Simulation summary

Q: What does PBEsol give for trigonal Ni2AlCo3 in P3m1, no. 156?
A: The cell volume per atom is 10.9 Å3/atom.

As measured, InAs (F-43m) has a volume of 27.79 Å³/atom (diffraction).
Q: What does PBEsol give for rock-salt InAs in Fm-3m, no. 225?
A: The cell volume per atom is 22.6 Å3/atom.

Q: What does HISS give for tetragonal AlInZr2 in P4/mmm, no. 123 (-1% (100) biaxial strain)?
A: The cell volume per atom is 20.2 Å3/atom.

Task: estimate the MACE-MPA-0 (machine-learned potential) result for monoclinic VSi3C4 in Cm, no. 8.
Answer: cell volume per atom 10.9 Å3/atom

Measurements on TeO2 (P41212) find a volume of 14.66 Å³/atom (diffraction).
Task: estimate the PET-MAD-S 1.6+D3(BJ) (machine-learned potential) result for TeO2 in Pmc21.
Answer: cell volume per atom 15.0 Å3/atom

Task: estimate the PBEsol result for In4PAs2Sb in I-4.
Answer: cell volume per atom 29.0 Å3/atom

Task: estimate the r2SCAN+SOC result for tetragonal Zr2Ge in I4/mcm, no. 140.
Answer: cell volume per atom 20.0 Å3/atom

Q: What does HSE06 give for monoclinic BiPb2K4Sb3 in Cm, no. 8?
A: The cell volume per atom is 42.8 Å3/atom.

Task: estimate the vdW-DF-cx result for tetragonal MgBaAsCl in P4/nmm, no. 129.
Answer: cell volume per atom 26.8 Å3/atom

Task: estimate the PET-OMat-S (machine-learned potential) result for trigonal Zn3HgCd2Te6 in P3m1, no. 156.
Answer: cell volume per atom 33.0 Å3/atom

Q: What does r2SCAN give for Ti2Ru4RhAl3 in P4mm?
A: The cell volume per atom is 13.8 Å3/atom.

Task: estimate the SCAN+rVV10 result for tetragonal SnSi6C in P-42m, no. 111 (+1.2% (001) biaxial strain).
Answer: cell volume per atom 18.7 Å3/atom

Measurements on Al2O3 (R-3c) find a volume of 8.47 Å³/atom (diffraction).
Task: estimate the PET-MAD-S 1.6 (machine-learned potential) result for Rh2O3(II)-type Al2O3.
Answer: cell volume per atom 8.3 Å3/atom

Task: estimate the CHGNet 0.3.0 (machine-learned potential) result for orthorhombic Ni8V3Nb in Immm, no. 71.
Answer: cell volume per atom 12.0 Å3/atom

Q: What does r2SCAN give for orthorhombic TaCa2KO5 in Immm, no. 71?
A: The cell volume per atom is 14.4 Å3/atom.

Task: estimate the PET-OMAD-S (machine-learned potential) result for monoclinic TaRbSCl4 in C2, no. 5.
Answer: cell volume per atom 27.2 Å3/atom

Task: estimate the PET-MAD-S 1.6 (machine-learned potential) result for orthorhombic MoS3 in Imma, no. 74.
Answer: cell volume per atom 19.0 Å3/atom

Q: What does PBEsol give for tetragonal NaCsH2I4 in I422, no. 97?
A: The cell volume per atom is 35.7 Å3/atom.

In the lab, CdK4As2 (R-3m) at ambient pressure shows a volume of 38.42 Å³/atom (diffraction).
Q: What does r2SCAN give for rhombohedral CdK4As2 in R-3m, no. 166 (under 4 GPa)?
A: The cell volume per atom is 32.4 Å3/atom.

Task: estimate the PBEsol result for rhombohedral OsThH6 in R-3m, no. 166 (+2% (10-10) biaxial strain).
Answer: cell volume per atom 8.5 Å3/atom

Measurements on CaF2 (Fm-3m) find a volume of 13.58 Å³/atom (diffraction).
Task: estimate the PET-OMAD-S (machine-learned potential) result for cubic CaF2 in Fm-3m, no. 225.
Answer: cell volume per atom 13.3 Å3/atom

Task: estimate the rev-vdW-DF2 result for trigonal Cd2PbSrO2S2 in P3m1, no. 156.
Answer: cell volume per atom 22.3 Å3/atom

Task: estimate the r2SCAN result for cubic ZnCuCoZr in F-43m, no. 216.
Answer: cell volume per atom 14.6 Å3/atom

Task: estimate the optB88-vdW result for tetragonal Nb3W4 in I4/mmm, no. 139.
Answer: cell volume per atom 16.8 Å3/atom

Experiment gives Ba2SiO4 (Pnma) a volume of 15.84 Å³/atom (diffraction).
Task: estimate the r2SCAN result for Ba2SiO4 in P21/m.
Answer: cell volume per atom 17.8 Å3/atom

When MoHgO4 (C2/c) is measured, the volume is 13.58 Å³/atom (diffraction).
Q: What does r2SCAN+D3(BJ) give for monoclinic MoHgO4 in C2/c, no. 15?
A: The cell volume per atom is 13.6 Å3/atom.

Q: What does HSE06 give for orthorhombic PbSr3Se4 in Pmmm, no. 47?
A: The cell volume per atom is 30.5 Å3/atom.

Task: estimate the HSE03 result for monoclinic Nb2Hf2TiTaSi4 in P2/m, no. 10.
Answer: cell volume per atom 16.3 Å3/atom

Task: estimate the HISS+SOC result for tetragonal NiAuCaGe2 in I-4m2, no. 119.
Answer: cell volume per atom 18.2 Å3/atom

In experiments on Ti3Cu (P4/mmm), the volume is 15.53 Å³/atom (diffraction).
Task: estimate the PBEsol result for Ti3Cu in P4/mmm.
Answer: cell volume per atom 15.2 Å3/atom

As measured, ZrGeO4 (I41/a) has a volume of 10.41 Å³/atom (diffraction).
Q: What does PET-OMAD-S (machine-learned potential) give for scheelite-type ZrGeO4?
A: The cell volume per atom is 10.4 Å3/atom.

Q: What does r2SCAN give for tetragonal Cd2GeSiAs4 in I-42m, no. 121?
A: The cell volume per atom is 24.7 Å3/atom.